DFT results

| crystal | space group | system | theory | remark | result | measured |
|---|---|---|---|---|---|---|
| Hf3PtCu2Zn3 | P-62m, No. 189 | (10-10) surface plane, 5.9 Å film | r²SCAN+SOC | doubtful: it includes the strain energy of another functional's geometry | surface energy 2.26 J m-2 | - |
| ZrS | P4/nmm | - | DFT (r2SCAN) | - | a 3.601 angstrom; cell length c 5.555 angstrom | a = 3.55, c = 6.31 Å (diffraction) |